Simulation summary

- anti-CdI2-type Ti2O [P-3m1]: LDA (VWN) calculated band gap 0.00 eV
- AlYLa2O6 [R-3]: DFT-LDA calculated band gap 4.32 eV
- ordered Sn0.5Si0.125Ge0.375 [Cm]: SOGGA calculated band gap 0.00 eV
- NbHf2Zr3N6 [P3m1], on the lattice of Zr3Ti2NbN6: vdW-DF3-opt1 calculated band gap 0.00 eV
- ordered Mg0.4Hg0.2Zn0.4O [R3m]: HSEsol+SOC calculated band gap 1.22 eV
- ZnMg5O6 [R32], +1% biaxial strain in the (0001) plane, other dimensions held: HSE calculated band gap 4.28 eV
- Ga3NP2 [Imm2], +1.6% biaxial strain in the (001) plane, other dimensions held: DFT-LDA calculated band gap 0.22 eV
- ordered SnS0.5Se0.5Te [Pm]: DFT-LDA calculated band gap 0.00 eV
- A15 Nb3Si [Pm-3n]: HSE calculated band gap 0.00 eV; vs observed: band gap 0 eV (a metal, no gap)
- Ag6As2O6SeS [R3]: TASK calculated band gap 1.42 eV
- BaGeF4 [P4/mmm]: N12-SX calculated band gap 4.60 eV
- ordered CdSi0.5Ge0.5P0.5As1.5 [P1], on the lattice of Zn2SiGePAs3: HSE calculated band gap 1.87 eV
- quaternary Heusler SnNiCoMn, +1% biaxial strain in the (001) plane: PBEsol+DMFT calculated band gap 0.00 eV
- WZr2C2 [R3m]: HSE calculated band gap 0.00 eV
- Nb2WTaC4 [Cm]: rev-vdW-DF2 calculated band gap 0.00 eV
- KRb3Cl4F4 [Amm2], +5.4% shear strain between [001] and [100]: HLE17 calculated band gap 3.56 eV
- Ni2YbSi2 [I4/mmm], +1.5% biaxial strain in the (100) plane, other dimensions held: r²SCAN calculated band gap 0.00 eV
- PtTe5 [P2/m], +2.25% shear strain between [010] and [100]: HSEsol calculated band gap 0.00 eV
- Y4SiSeS2 [P2/m]: optB88-vdW calculated band gap 0.00 eV
- BeZn2STe2 [P63mc]: PBEsol+D3(BJ) calculated band gap 0.51 eV
- SnLu2Se [R-3m], on the lattice of La2SnSe: HSE calculated band gap 0.00 eV
- ordered Ga0.8Al0.2P [I-4], on the lattice of Ga4AlAs5: HSE calculated band gap 2.05 eV
- ordered YOI0.75Br0.25 [Cm]: rVV10 calculated band gap 2.06 eV
- LaYO3 [R-3]: rev-vdW-DF2 calculated band gap 3.94 eV